First-principles data

GeTaN3 (R-3m)
functional: DFT-r2SCAN
total magnetic moment per atom: 0.00 μ_B/atom

MgMn2SbN (P4/mmm, #123)
functional: DFT-r2SCAN
calculated electronic band gap: 0.00 eV

MnFeCo (I4mm)
functional: DFT-r2SCAN
average volume per atom: 12.2 Å3/atom

Hf4Fe7Co (P-62m, #189)
functional: DFT-r2SCAN
ΔE_f: -0.25 eV/atom

GdBrF (P63mc, #186), (10-13) face
functional: r2SCAN+rVV10
remark: may be polar
surface energy σ: 0.41 J/m²

AlHTe (P212121)
functional: r2SCAN+rVV10
ΔE_f: -0.30 eV/atom

Ba2Ni2TeIO12 (P312, #149)
functional: r2SCAN+U
remark: the magnetic order is undecided
maximum local magnetic moment: 1.01 Bohr magnetons
saturation magnetization: 0.04 T
energy of the lowest non-ferromagnetic order relative to the ferromagnetic state: 0.0 meV per magnetic atom

rutile MgF2 (P42/mnm)
functional: SCAN
average volume per atom: 10.7 Å3/atom
experiment: volume 10.87 Å³/atom (diffraction)

MnS (manganese(II) sulfide) (Ibam, #72)
functional: DFT-r2SCAN
energy relative to competing phases: 110 meV atom⁻¹

As4Se3S3 (P31m, #157)
functional: optB86b-vdW
ΔE_f: -0.10 eV/atom

CuGaO (C2/m)
functional: DFT-r2SCAN
average volume per atom: 11.4 Å3/atom

Sc2Te2S (P21/m)
functional: r2SCAN+rVV10
total magnetic moment per atom: 0.00 μ_B/atom

Nb2Se3 (P6322)
functional: DFT-r2SCAN
ΔE_f: -1.03 eV/atom

La2FeTiAsN3 (P4/nmm, #129), (001) face
functional: DFT-r2SCAN
surface energy σ: 1.13 J/m²

Li3CaCuTe3 (P21/m, #11), (113) face
functional: r2SCAN+rVV10
surface energy σ: 0.44 J/m²

Au2Ga2SiO4 (R-3, #148)
functional: DFT-r2SCAN
total magnetic moment per atom: 0.00 μ_B/atom